| crystal | symmetry | system | method | result | experiment |
|---|---|---|---|---|---|
| Fe3CoP2 | Pmc21 | - | PBE | ρ_calc 7.36 g/cm³; energy relative to the most stable decomposition products -4 meV atom⁻¹; atomisation energy per atom 4.97 eV per atom; D(E_F) 0.72 per eV per atom | - |
| LiLa2MnO6 | P21/c | - | r2SCAN+U | ρ_calc 6.32 g/cm³; energy relative to the most stable decomposition products 52 meV atom⁻¹; D(E_F) 0.57 per eV per atom | - |
| LiNbSe2 | P31m | - | r2SCAN+rVV10 | ρ_calc 5.72 g/cm³; energy relative to the most stable decomposition products 56 meV atom⁻¹; atomisation energy per atom 4.65 eV per atom | - |
| Bi2O2S | R-3 | - | r2SCAN+D4 | ρ_calc 8.14 g/cm³; energy relative to the most stable decomposition products 22 meV atom⁻¹ | - |
| KMnRhS3 | Cmcm | - | r2SCAN | largest local moment 3.70 Bohr magnetons; magnetisation μ_0M 0.00 T; E(lowest non-FM order) − E(FM) -144 meV per magnetic atom | - |
| T-YTaO4 | I41/a | - | r2SCANh | E_form -3.57 eV per atom | YTaO4 (M' monoclinic, P2/c): formation enthalpy = -2067 kJ/mol (powder, 298 K, oxide melt solution calorimetry with literature oxide enthalpies) |
| BaAuSb | P63/mmc | - | HSE06 | E_form -1.04 eV per atom | - |
| La3PtSi6 | Cmcm | - | r2SCAN | ρ_calc 6.19 g/cm³; energy relative to the most stable decomposition products -9 meV atom⁻¹; atomisation energy per atom 5.42 eV per atom; D(E_F) 0.30 per eV per atom | - |
| VNi2Si2 | Immm | - | r2SCAN | E_form -0.42 eV per atom | - |
| Sc3RhO6 | R-3 | - | r2SCAN+rVV10 | ρ_calc 4.80 g/cm³; energy relative to the most stable decomposition products 11 meV atom⁻¹; atomisation energy per atom 6.72 eV per atom | - |
| Na4BaP2 | R-3m | gap: HSE06, wavelength: 589, thickness: 500 | an independent-particle absorption spectrum (r2SCAN, shifted to HSE06's gap) | computed blueshift of the optical absorption onset from the electronic band gap 0.03 eV; 589 nm refractive index 3.26; optical birefringence at 589 nm 0.196 | - |
| NiFe3MoO8 | Cm | - | r2SCAN+U | E_form -1.42 eV per atom | - |
| Sb2(HPO3)3 | P-1 | - | an optimally tuned hybrid (PBE-based, with a spin-orbit correction) | computed direct–fundamental bandgap difference (optimally tuned hybrid functional) 0.16 eV | - |
| Na2ZnTiO4 | C2 | - | r2SCAN | ρ_calc 3.34 g/cm³; energy relative to the most stable decomposition products 29 meV atom⁻¹; atomisation energy per atom 4.84 eV per atom | - |
| ferroelectric KH2PO4 | - | - | r2SCAN+rVV10 | V/N 11.7 Å³/atom | volume = 11.85 Å³/atom (diffraction) |
| Ca3CuO2F4 | P4/mmm | - | r2SCAN | ρ_calc 3.82 g/cm³; energy relative to the most stable decomposition products 5 meV atom⁻¹; atomisation energy per atom 5.28 eV per atom | - |
| LiBO2 | Cmc21 | - | r2SCAN | E_form -2.50 eV per atom | LiBO2 (P21/c): formation enthalpy = -1032.2 kJ/mol (298.15 K) |
| ZnMnO2 | P-4m2 | - | r2SCAN+U | total magnetic moment per atom 0.00 μB per atom | - |
| FeIr3 | Pm-3m | - | r2SCAN | largest local moment 3.21 Bohr magnetons; magnetisation μ_0M 0.00 T; Fermi-level spin polarization magnitude 0.0 %; E(lowest non-FM order) − E(FM) -53.1 meV per magnetic atom | - |
| ThReO4(PO4) | I-4m2 | - | r2SCAN | V/N 16.2 Å³/atom | - |
| V5W5Os6 | P1 | no spin | r2SCAN | ρ_calc 16.60 g/cm³; atomisation energy per atom 7.16 eV per atom; D(E_F) 0.79 per eV per atom | - |
| spinel MgV2O4 | - | double counting: following, kelvin: 600 | PBEsol+DMFT at 600 K | magnetic-ion share of the DOS at whichever edge of that gap has the smaller share 88 % | - |
| Ga3RhO6 | R3 | - | r2SCAN+rVV10 | E_form -1.82 eV per atom | - |
| BiW3O9 | Cmcm | - | r2SCAN | total magnetic moment per atom 0.00 μB per atom | - |